Simulation summary

monoclinic HfMg2O4 [C2/m] | HISS+SOC | calculated band-gap energy: 6.34 eV
NiSe2 [P-3m1], sheet, 5 layers | HSE06+D3(BJ) | calculated band-gap energy: 0.00 eV
Ni3PtCu12 [Im-3m] | r²SCAN | calculated band-gap energy: 0.00 eV
InCu5Au6, film with its surfaces parallel to the (001) planes, t_film ≈ 13 Å, surface ∥ parent {110}_cubic, outermost Au → Ag | HSE | calculated band-gap energy: 0.00 eV
Co4TiGe6, film with its surfaces parallel to the (100) planes, thickness t ≈ 9 Å (ordered-cell indices), Pd substitution at the outermost Co sites | GGA-PBEsol | calculated band-gap energy: 0.00 eV
tetragonal ordered MgZr0.5Ti0.5 [P4mm], (110) surface plane, t_film = 10.5 Å | HSE | calculated band-gap energy: 0.00 eV
monoclinic Ba2CaLa3Ge3Sn3 [C2] | HSE | calculated band-gap energy: 0.00 eV
monoclinic MoTi4 [P21/m], (010) surface plane, t_film = 8.7 Å | rev-vdW-DF2 | calculated band-gap energy: 0.00 eV
monoclinic WSr2O5 [C2] | mBEEF | calculated band-gap energy: 4.05 eV [observed: WSr2O5 (Pna21): band gap = 4.0 eV (powder, UV-vis diffuse reflectance)]
ZrNbN [P4/nmm], (100) surface, 8.2 Å film | TM | calculated band-gap energy: 0.00 eV
tetragonal SnNiBaGe2 [I4mm] | HSE | calculated band-gap energy: 0.00 eV
trigonal Ni2H [P-3m1], (10-11) surface plane, t_film = 9.6 Å | HSE | calculated band-gap energy: 0.00 eV
Ga3Pt2Sc3, film with its surfaces parallel to the (10-10) planes, thickness t ≈ 12 Å (ordered-cell indices) | HSE | calculated band-gap energy: 0.00 eV
cubic In3Yb [Pm-3m], (111) surface plane, t_film = 5.3 Å | MVS (remark: 4f levels left out) | calculated band-gap energy: 0.00 eV
VFeMo6B8 [Cm] | BEEF-vdW | calculated band-gap energy: 0.00 eV
Ir2CuO6 [P42/mnm] | HSE | calculated band-gap energy: 0.00 eV
K3YCl6 [R-3] | DD-r²SCANH | calculated band-gap energy: 8.91 eV
scheelite NbLuO4, (001) surface plane, t_film = 8.1 Å | HSE | calculated band-gap energy: 5.33 eV
orthorhombic Sn2CaSr3O8 [Amm2] | r²SCAN | calculated band-gap energy: 3.55 eV
monoclinic ZnPtSr2 [P21/m], (100) surface plane, t_film = 5.8 Å | HISS | calculated band-gap energy: 0.00 eV
RuAl2 [I4/mmm], (101) surface, 5.9 Å film | r²SCAN | calculated band-gap energy: 0.00 eV [observed: bulk RuAl2 (Fddd): band gap = 0.3 eV (polycrystal, 95% dense, Arrhenius fit of resistivity above 500 K)]
rhombohedral Al2CuNi [R3m], (11-20) surface plane, t_film = 8.2 Å | LDA | calculated band-gap energy: 0.00 eV
NiBa2F6, film with its surfaces parallel to the (0001) planes, thickness t ≈ 9 Å (ordered-cell indices) | HISS | calculated band-gap energy: 6.98 eV
tetragonal ZnLiPO4 [I-4] | GGA-PBEsol | calculated band-gap energy: 4.18 eV